{"formula": "YRhN2", "sg": "R-3m", "case": "temperature: 300", "xc": "r²SCAN", "lattice thermal conductivity along the most conductive direction at 300 K (BTE, r2SCAN) [W/m·K]": 58.92, "lattice contribution to the thermal conductivity at 300 K (directional average, single isotope per element, r2SCAN + BTE) [W/m·K]": 49.40, "Γ_4ph/Γ_total of heat-carrying phonons at 300 K (r2SCAN, BTE) [%]": 7.9, "phonon mean free path at 50% cumulative lattice thermal conductivity at 300 K (BTE, r2SCAN) [nm]": 67.5, "lattice contribution to the thermal conductivity along a at 300 K (Boltzmann transport, r2SCAN functional) [W/m·K]": 58.92, "lattice thermal conductivity along the b axis at 300 K (BTE, r2SCAN) [W/m·K]": 58.92}
{"formula": "AlHF2", "sg": "C2/c", "case": "temperature: 300", "xc": "r²SCAN", "lattice thermal conductivity along the most conductive direction at 300 K (BTE, r2SCAN) [W/m·K]": 24.36, "lattice contribution to the thermal conductivity at 300 K (directional average, single isotope per element, r2SCAN + BTE) [W/m·K]": 20.97, "Γ_4ph/Γ_total of heat-carrying phonons at 300 K (r2SCAN, BTE) [%]": 11.4, "phonon mean free path at 50% cumulative lattice thermal conductivity at 300 K (BTE, r2SCAN) [nm]": 14.2, "lattice contribution to the thermal conductivity along a at 300 K (Boltzmann transport, r2SCAN functional) [W/m·K]": 20.42, "lattice thermal conductivity along the b axis at 300 K (BTE, r2SCAN) [W/m·K]": 19.01}
{"formula": "HfTiSnO6", "sg": "P42nm", "case": "temperature: 300", "xc": "r²SCAN", "lattice thermal conductivity along the most conductive direction at 300 K (BTE, r2SCAN) [W/m·K]": 8.67, "lattice contribution to the thermal conductivity at 300 K (directional average, single isotope per element, r2SCAN + BTE) [W/m·K]": 8.39, "Γ_4ph/Γ_total of heat-carrying phonons at 300 K (r2SCAN, BTE) [%]": 5.8, "phonon mean free path at 50% cumulative lattice thermal conductivity at 300 K (BTE, r2SCAN) [nm]": 40.3, "lattice contribution to the thermal conductivity along a at 300 K (Boltzmann transport, r2SCAN functional) [W/m·K]": 8.14, "lattice thermal conductivity along the b axis at 300 K (BTE, r2SCAN) [W/m·K]": 8.14}
{"formula": "LiAlSi3As4", "sg": "Pmc21", "case": "temperature: 300", "xc": "r2SCAN+rVV10", "lattice thermal conductivity along the most conductive direction at 300 K (BTE, r2SCAN) [W/m·K]": 13.11, "lattice contribution to the thermal conductivity at 300 K (directional average, single isotope per element, r2SCAN + BTE) [W/m·K]": 8.49, "Γ_4ph/Γ_total of heat-carrying phonons at 300 K (r2SCAN, BTE) [%]": 22.5, "phonon mean free path at 50% cumulative lattice thermal conductivity at 300 K (BTE, r2SCAN) [nm]": 54.8, "lattice contribution to the thermal conductivity along a at 300 K (Boltzmann transport, r2SCAN functional) [W/m·K]": 13.11, "lattice thermal conductivity along the b axis at 300 K (BTE, r2SCAN) [W/m·K]": 11.12}
{"formula": "chalcopyrite BeSiN2", "case": "temperature: 300", "xc": "r²SCAN", "lattice thermal conductivity along the most conductive direction at 300 K (BTE, r2SCAN) [W/m·K]": 205.03, "lattice contribution to the thermal conductivity at 300 K (directional average, single isotope per element, r2SCAN + BTE) [W/m·K]": 187.46, "Γ_4ph/Γ_total of heat-carrying phonons at 300 K (r2SCAN, BTE) [%]": 2.1, "phonon mean free path at 50% cumulative lattice thermal conductivity at 300 K (BTE, r2SCAN) [nm]": 178.8, "lattice contribution to the thermal conductivity along a at 300 K (Boltzmann transport, r2SCAN functional) [W/m·K]": 166.56, "lattice thermal conductivity along the b axis at 300 K (BTE, r2SCAN) [W/m·K]": 166.56}
{"formula": "GaO", "sg": "Imm2", "xc": "r²SCAN", "lattice thermal conductivity along the most conductive direction at 300 K (BTE, r2SCAN) [W/m·K]": 43.22}
{"formula": "Be2SiS4", "sg": "P-42m", "case": "temperature: 300", "xc": "r2SCAN+rVV10", "lattice thermal conductivity along the most conductive direction at 300 K (BTE, r2SCAN) [W/m·K]": 17.76, "lattice contribution to the thermal conductivity at 300 K (directional average, single isotope per element, r2SCAN + BTE) [W/m·K]": 17.10, "Γ_4ph/Γ_total of heat-carrying phonons at 300 K (r2SCAN, BTE) [%]": 6.2, "phonon mean free path at 50% cumulative lattice thermal conductivity at 300 K (BTE, r2SCAN) [nm]": 90.5, "lattice contribution to the thermal conductivity along a at 300 K (Boltzmann transport, r2SCAN functional) [W/m·K]": 17.76, "lattice thermal conductivity along the b axis at 300 K (BTE, r2SCAN) [W/m·K]": 17.76}
{"formula": "BeSiO3", "sg": "Cc", "case": "temperature: 300", "xc": "r²SCAN", "lattice thermal conductivity along the most conductive direction at 300 K (BTE, r2SCAN) [W/m·K]": 33.89, "lattice contribution to the thermal conductivity at 300 K (directional average, single isotope per element, r2SCAN + BTE) [W/m·K]": 27.91, "Γ_4ph/Γ_total of heat-carrying phonons at 300 K (r2SCAN, BTE) [%]": 7.5, "phonon mean free path at 50% cumulative lattice thermal conductivity at 300 K (BTE, r2SCAN) [nm]": 73.9, "lattice contribution to the thermal conductivity along a at 300 K (Boltzmann transport, r2SCAN functional) [W/m·K]": 28.56, "lattice thermal conductivity along the b axis at 300 K (BTE, r2SCAN) [W/m·K]": 24.07}
{"formula": "BeWN2", "sg": "P63mc", "case": "temperature: 300", "xc": "r²SCAN", "lattice thermal conductivity along the most conductive direction at 300 K (BTE, r2SCAN) [W/m·K]": 46.36, "lattice contribution to the thermal conductivity at 300 K (directional average, single isotope per element, r2SCAN + BTE) [W/m·K]": 43.64, "Γ_4ph/Γ_total of heat-carrying phonons at 300 K (r2SCAN, BTE) [%]": 3.4, "phonon mean free path at 50% cumulative lattice thermal conductivity at 300 K (BTE, r2SCAN) [nm]": 76.1, "lattice contribution to the thermal conductivity along a at 300 K (Boltzmann transport, r2SCAN functional) [W/m·K]": 46.36, "lattice thermal conductivity along the b axis at 300 K (BTE, r2SCAN) [W/m·K]": 46.36}
{"formula": "AlBN2", "sg": "P-4m2", "case": "temperature: 300, grain: 20", "xc": "r²SCAN", "lattice thermal conductivity along the most conductive direction at 300 K (BTE, r2SCAN) [W/m·K]": 100.58, "lattice contribution to the thermal conductivity at 300 K (directional average, single isotope per element, r2SCAN + BTE) [W/m·K]": 94.21, "Γ_4ph/Γ_total of heat-carrying phonons at 300 K (r2SCAN, BTE) [%]": 2.6, "phonon mean free path at 50% cumulative lattice thermal conductivity at 300 K (BTE, r2SCAN) [nm]": 68.1, "lattice contribution to the thermal conductivity along a at 300 K (Boltzmann transport, r2SCAN functional) [W/m·K]": 100.58, "lattice thermal conductivity along the b axis at 300 K (BTE, r2SCAN) [W/m·K]": 100.58}
{"formula": "KAg3Sn4Si6As12", "sg": "R3m", "case": "temperature: 300", "xc": "r2SCAN+rVV10", "lattice thermal conductivity along the most conductive direction at 300 K (BTE, r2SCAN) [W/m·K]": 0.99, "lattice contribution to the thermal conductivity at 300 K (directional average, single isotope per element, r2SCAN + BTE) [W/m·K]": 0.98, "Γ_4ph/Γ_total of heat-carrying phonons at 300 K (r2SCAN, BTE) [%]": 14.4, "phonon mean free path at 50% cumulative lattice thermal conductivity at 300 K (BTE, r2SCAN) [nm]": 24.6, "lattice contribution to the thermal conductivity along a at 300 K (Boltzmann transport, r2SCAN functional) [W/m·K]": 0.99, "lattice thermal conductivity along the b axis at 300 K (BTE, r2SCAN) [W/m·K]": 0.99}
{"formula": "NaNbO2", "sg": "P63/mmc", "xc": "r²SCAN", "lattice thermal conductivity along the most conductive direction at 300 K (BTE, r2SCAN) [W/m·K]": 41.56}
{"formula": "ordered Ga0.5Al1.5O3", "sg": "Cm", "case": "temperature: 300, grain: 20", "xc": "r²SCAN", "lattice thermal conductivity along the most conductive direction at 300 K (BTE, r2SCAN) [W/m·K]": 29.16, "lattice contribution to the thermal conductivity at 300 K (directional average, single isotope per element, r2SCAN + BTE) [W/m·K]": 22.02, "Γ_4ph/Γ_total of heat-carrying phonons at 300 K (r2SCAN, BTE) [%]": 3.2, "phonon mean free path at 50% cumulative lattice thermal conductivity at 300 K (BTE, r2SCAN) [nm]": 66.8, "lattice contribution to the thermal conductivity along a at 300 K (Boltzmann transport, r2SCAN functional) [W/m·K]": 16.13, "lattice thermal conductivity along the b axis at 300 K (BTE, r2SCAN) [W/m·K]": 29.16}
{"formula": "Au2SbAsTe2", "sg": "Cc", "case": "temperature: 300", "xc": "r2SCAN+rVV10", "lattice thermal conductivity along the most conductive direction at 300 K (BTE, r2SCAN) [W/m·K]": 3.42, "lattice contribution to the thermal conductivity at 300 K (directional average, single isotope per element, r2SCAN + BTE) [W/m·K]": 2.60, "Γ_4ph/Γ_total of heat-carrying phonons at 300 K (r2SCAN, BTE) [%]": 9.0, "phonon mean free path at 50% cumulative lattice thermal conductivity at 300 K (BTE, r2SCAN) [nm]": 44.7, "lattice contribution to the thermal conductivity along a at 300 K (Boltzmann transport, r2SCAN functional) [W/m·K]": 3.18, "lattice thermal conductivity along the b axis at 300 K (BTE, r2SCAN) [W/m·K]": 1.49}
{"formula": "ZnGa2GeN4", "sg": "I-4", "case": "temperature: 300, grain: 20", "xc": "r²SCAN", "lattice thermal conductivity along the most conductive direction at 300 K (BTE, r2SCAN) [W/m·K]": 87.58, "lattice contribution to the thermal conductivity at 300 K (directional average, single isotope per element, r2SCAN + BTE) [W/m·K]": 97.50, "Γ_4ph/Γ_total of heat-carrying phonons at 300 K (r2SCAN, BTE) [%]": 3.3, "phonon mean free path at 50% cumulative lattice thermal conductivity at 300 K (BTE, r2SCAN) [nm]": 371.3, "lattice contribution to the thermal conductivity along a at 300 K (Boltzmann transport, r2SCAN functional) [W/m·K]": 87.58, "lattice thermal conductivity along the b axis at 300 K (BTE, r2SCAN) [W/m·K]": 87.58}
{"formula": "GeO2", "sg": "I41/amd", "case": "temperature: 300, grain: 20", "xc": "r²SCAN", "lattice thermal conductivity along the most conductive direction at 300 K (BTE, r2SCAN) [W/m·K]": 38.37, "lattice contribution to the thermal conductivity at 300 K (directional average, single isotope per element, r2SCAN + BTE) [W/m·K]": 37.77, "Γ_4ph/Γ_total of heat-carrying phonons at 300 K (r2SCAN, BTE) [%]": 3.6, "phonon mean free path at 50% cumulative lattice thermal conductivity at 300 K (BTE, r2SCAN) [nm]": 94.2, "lattice contribution to the thermal conductivity along a at 300 K (Boltzmann transport, r2SCAN functional) [W/m·K]": 38.37, "lattice thermal conductivity along the b axis at 300 K (BTE, r2SCAN) [W/m·K]": 38.37, "observed": "GeO2 (P42/mnm): thermal conductivity = 52.9 W/(m K) (film, 1100 nm, along c, 300 K, time-domain thermoreflectance)"}
{"formula": "CeHfO4", "sg": "P2/c", "case": "temperature: 300", "xc": "r²SCAN", "lattice thermal conductivity along the most conductive direction at 300 K (BTE, r2SCAN) [W/m·K]": 5.84, "lattice contribution to the thermal conductivity at 300 K (directional average, single isotope per element, r2SCAN + BTE) [W/m·K]": 4.82, "Γ_4ph/Γ_total of heat-carrying phonons at 300 K (r2SCAN, BTE) [%]": 3.9, "phonon mean free path at 50% cumulative lattice thermal conductivity at 300 K (BTE, r2SCAN) [nm]": 10.8, "lattice contribution to the thermal conductivity along a at 300 K (Boltzmann transport, r2SCAN functional) [W/m·K]": 5.07, "lattice thermal conductivity along the b axis at 300 K (BTE, r2SCAN) [W/m·K]": 4.01}
{"formula": "chalcopyrite BeGeP2", "case": "temperature: 300, grain: 20", "xc": "r2SCAN+rVV10", "lattice thermal conductivity along the most conductive direction at 300 K (BTE, r2SCAN) [W/m·K]": 69.09, "lattice contribution to the thermal conductivity at 300 K (directional average, single isotope per element, r2SCAN + BTE) [W/m·K]": 80.18, "Γ_4ph/Γ_total of heat-carrying phonons at 300 K (r2SCAN, BTE) [%]": 5.4, "phonon mean free path at 50% cumulative lattice thermal conductivity at 300 K (BTE, r2SCAN) [nm]": 517.6, "lattice contribution to the thermal conductivity along a at 300 K (Boltzmann transport, r2SCAN functional) [W/m·K]": 65.87, "lattice thermal conductivity along the b axis at 300 K (BTE, r2SCAN) [W/m·K]": 65.87}
{"formula": "HgTe5", "sg": "P3221", "case": "temperature: 300", "xc": "r2SCAN+rVV10", "lattice thermal conductivity along the most conductive direction at 300 K (BTE, r2SCAN) [W/m·K]": 0.66, "lattice contribution to the thermal conductivity at 300 K (directional average, single isotope per element, r2SCAN + BTE) [W/m·K]": 0.54, "Γ_4ph/Γ_total of heat-carrying phonons at 300 K (r2SCAN, BTE) [%]": 15.9, "phonon mean free path at 50% cumulative lattice thermal conductivity at 300 K (BTE, r2SCAN) [nm]": 22.4, "lattice contribution to the thermal conductivity along a at 300 K (Boltzmann transport, r2SCAN functional) [W/m·K]": 0.47, "lattice thermal conductivity along the b axis at 300 K (BTE, r2SCAN) [W/m·K]": 0.47}
{"formula": "monoclinic PdSe2", "xc": "r²SCAN", "lattice thermal conductivity along the most conductive direction at 300 K (BTE, r2SCAN) [W/m·K]": 11.47}
{"formula": "CoS", "sg": "P63mc", "case": "temperature: 300", "xc": "r²SCAN", "remark": "without scattering by spins", "lattice thermal conductivity along the most conductive direction at 300 K (BTE, r2SCAN) [W/m·K]": 43.52, "lattice contribution to the thermal conductivity at 300 K (directional average, single isotope per element, r2SCAN + BTE) [W/m·K]": 42.69, "lattice contribution to the thermal conductivity along a at 300 K (Boltzmann transport, r2SCAN functional) [W/m·K]": 43.52, "lattice thermal conductivity along the b axis at 300 K (BTE, r2SCAN) [W/m·K]": 43.52, "lattice contribution to the c-axis thermal conductivity at 300 K from Boltzmann transport theory at the r2SCAN level [W/m·K]": 40.33}
{"formula": "AuS", "sg": "P21/c", "case": "temperature: 300", "xc": "r2SCAN+rVV10", "lattice thermal conductivity along the most conductive direction at 300 K (BTE, r2SCAN) [W/m·K]": 8.92, "lattice contribution to the thermal conductivity at 300 K (directional average, single isotope per element, r2SCAN + BTE) [W/m·K]": 6.48, "Γ_4ph/Γ_total of heat-carrying phonons at 300 K (r2SCAN, BTE) [%]": 12.8, "phonon mean free path at 50% cumulative lattice thermal conductivity at 300 K (BTE, r2SCAN) [nm]": 48.8, "lattice contribution to the thermal conductivity along a at 300 K (Boltzmann transport, r2SCAN functional) [W/m·K]": 8.71, "lattice thermal conductivity along the b axis at 300 K (BTE, r2SCAN) [W/m·K]": 3.90}
{"formula": "GaAsO4", "sg": "Cmmm", "case": "temperature: 300", "xc": "r²SCAN", "lattice thermal conductivity along the most conductive direction at 300 K (BTE, r2SCAN) [W/m·K]": 41.34, "lattice contribution to the thermal conductivity at 300 K (directional average, single isotope per element, r2SCAN + BTE) [W/m·K]": 30.83, "Γ_4ph/Γ_total of heat-carrying phonons at 300 K (r2SCAN, BTE) [%]": 8.4, "phonon mean free path at 50% cumulative lattice thermal conductivity at 300 K (BTE, r2SCAN) [nm]": 49.2, "lattice contribution to the thermal conductivity along a at 300 K (Boltzmann transport, r2SCAN functional) [W/m·K]": 13.54, "lattice thermal conductivity along the b axis at 300 K (BTE, r2SCAN) [W/m·K]": 36.68}
{"formula": "Be3As2", "sg": "P42/nmc", "case": "temperature: 300", "xc": "r²SCAN", "lattice thermal conductivity along the most conductive direction at 300 K (BTE, r2SCAN) [W/m·K]": 13.59, "lattice contribution to the thermal conductivity at 300 K (directional average, single isotope per element, r2SCAN + BTE) [W/m·K]": 11.81, "Γ_4ph/Γ_total of heat-carrying phonons at 300 K (r2SCAN, BTE) [%]": 13.7, "phonon mean free path at 50% cumulative lattice thermal conductivity at 300 K (BTE, r2SCAN) [nm]": 40.7, "lattice contribution to the thermal conductivity along a at 300 K (Boltzmann transport, r2SCAN functional) [W/m·K]": 13.59, "lattice thermal conductivity along the b axis at 300 K (BTE, r2SCAN) [W/m·K]": 13.59}